Computed values

Within HSE12s, K2N2Cl (C2/m) is found to have a volume of 24.0 Å^3/atom. As measured, BaZnLa2O5 (I4/mcm) has a volume of 15.38 Å³/atom (diffraction). Within r2SCAN+D3(BJ)-ATM, BaZnLa2O5 (Immm) is found to have a volume of 15.6 Å^3/atom. Within DFT-PBEsol, Pb2Hg2ZnS5 (I-4m2) (remark: without LO-TO splitting) is found to have a maximum zone-center phonon frequency (no LO-TO splitting) of 275 cm^-1. CsKH2 (R3m) (keeping the CsRbH2 lattice) was studied in optB88-vdW, where its computed band gap equals 2.74 eV. TaAu (Cmcm) was studied in HSE12s, where its average DOS within approximately ±0.2 eV of the Fermi level equals 0.605 states/eV per atom, its average Fermi velocity equals 4.895 10⁵ m/s, its G_Hill equals 50.54 GPa, its VRH Young's modulus equals 139.6 GPa, its ν_H equals 0.381 and its polycrystalline P-wave velocity equals 3.821 km s⁻¹. Within rVV10, CaGe3S4 (Pm) is found to have a cell parameter a of 4.082 Å, a lattice parameter b of 3.890 Å, a lattice parameter c of 11.32 Å, a mass density of 3.569 g/cm^3, an avg. NN distance r_NN of 2.572 Å and a lattice angle β of the conventional cell of 91.63 deg. Experimentally, unstrained InSe (γ, R3m) has a band gap of 1.25 eV (single crystal, 298 K, PL peak energy, exfoliated multilayer flake about 20 nm thick, photoluminescence). Within rev-vdW-DF2, gamma-InSe (R3m) (+1.2% biaxial strain in the (0001) plane) (remark: doubtful: the gap is so narrow that the bands may be crossed or inverted) is found to have a computed band gap of 0.04 eV. CaCuSb (P63/mmc) was studied in DFT-r2SCAN, where its lowest optical phonon frequency at Γ (imaginary shown as negative) equals 56.86 cm^-1. Within PET-OMat-S (machine-learned potential), CsNaAsH (P3m1) is found to have a volume of 30.4 Å^3/atom. Within SCAN, SrAg3Ga2 (P6/mmm) is found to have a computed band gap of 0.00 eV. Li4SrAs2 (R-3m) was studied in DFT-r2SCAN, where its E_f equals -1.01 eV atom⁻¹. Within DFT-HSE06, Ge5S2Se2Te (R3m) is found to have an average electron effective mass of 0.25 m_e. Ta3VPt4 (I4/mmm) was studied in DFT-PBEsol, where its E_f equals -0.64 eV atom⁻¹. Ba2Cr2OSe2F2 (I4/mmm) was studied in SevenNet-l3i5 (machine-learned potential) (remark: not the ground state; without LO-TO splitting), where its maximum zone-center phonon frequency (no LO-TO splitting) equals 306 cm^-1. HfZrTiMnAl3 (P3m1) was studied in DFT-PBEsol, where its average DOS within approximately ±0.4 eV of the Fermi level equals 0.763 states/eV per atom, its near-E_F spin polarization equals 15.45 %, its G_Hill equals 76.99 GPa, its VRH Young's modulus equals 186.3 GPa, its maximum zone-centre vibrational frequency of the computational cell equals 497.0 cm^-1 and its largest atomic spin magnetic moment equals 1.782 μ_B. TaZrCrMo3 (R3m) was studied in PET-OMat-S (machine-learned potential) (remark: without LO-TO splitting), where its maximum zone-center phonon frequency (no LO-TO splitting) equals 348 cm^-1. HfMoS4 (Pm) was studied in optB88-vdW, where its volume equals 19.9 Å^3/atom. Within DFT (LDA), HfTiMoAu (P4mm) is found to have an E_f of -0.39 eV atom⁻¹. KNa2POS3 (Cm) (P = 1 GPa) was studied in SevenNet-l3i5 (machine-learned potential), where its volume equals 21.8 Å^3/atom. Within DFT-PBEsol, Ni2CuIn (I4/mmm) (remark: without LO-TO splitting) is found to have a maximum zone-center phonon frequency (no LO-TO splitting) of 253 cm^-1. Within DFT-PBEsol, YCuMnGe2 (I-4m2) is found to have a lowest optical phonon frequency at Γ (imaginary shown as negative) of 106.5 cm^-1. Within DFT-r2SCAN, L10 NiFe (P4/mmm) (+1.5% biaxial strain in the (110) plane, other dimensions held) is found to have an avg. NN distance r_NN of 2.524 Å, a min. Ni–1NN distance of 2.524 Å and a longest Ni–neighbour distance in the first coordination sphere of 2.543 Å. Within DFT-r2SCAN, Hg2Zn2Se3Te (Cm) (-2.4% (001) biaxial strain) is found to have a strain-induced change in total energy of 7.036 meV/atom and a mean in-plane stress (negative in compression) of -1.728 GPa. Within DFT-r2SCAN, CsTlIn2I4 (P2/m) (uniaxial strain ε = +0.5% along [010]) is found to have a strain-induced change in total energy of 0.028 meV/atom and a uniaxial stress (tension positive) of 0.038 GPa. Within r2SCAN+rVV10, Sr2SCl2 (P-3m1) is found to have a volume of 28.1 Å^3/atom. CaAuZn2Ge (I4mm) was studied in DFT-PBEsol, where its lowest optical phonon frequency at Γ (imaginary shown as negative) equals 64.76 cm^-1, its phonon-limited basal-plane resistivity at room temperature equals 17.40 μΩ·cm, its phonon-limited resistivity along the c axis at room temperature equals 9.104 μΩ·cm, its electron-phonon coupling parameter equals 0.386 and its average distance an electron travels between collisions at room temperature equals 10.39 nm. Within r2SCAN+SOC, YRu2Zn2C (P4/mmm) is found to have a volume of 15.0 Å^3/atom. Within DFT-HSE06, VPd2Pt (P4/mmm) is found to have an average DOS within approximately ±0.2 eV of the Fermi level of 0.419 states/eV per atom, a near-E_F spin polarization of 29.81 %, a G_Hill of 87.64 GPa, a VRH Young's modulus of 226.2 GPa, a single-crystal elastic constant C11 of 248.2 GPa and a single-crystal elastic constant C12 of 150.2 GPa. Within PET-OMAD-S+D3(BJ) (machine-learned potential), hexagonal antiperovskite Ba3NSb is found to have an E_f of -0.96 eV atom⁻¹. Al2B6N5P3 (P3m1) was studied in DFT (LDA) (remark: doubtful: the gap is so narrow that the bands may be inverted), where its average electron effective mass equals 0.67 m_e. La2YFe3Si6 (C2/m) (+3.38% shear strain between [100] and [010]) was studied in PET-OMAD-S (machine-learned potential), where its strain-induced change in total energy equals 3.055 meV/atom and its shearing stress (τ) equals 1.989 GPa. Within PET-OMAD-S (machine-learned potential), Hf5BN4 (I4/m) (P = 1.5 GPa) (remark: without LO-TO splitting) is found to have a maximum zone-center phonon frequency (no LO-TO splitting) of 674 cm^-1.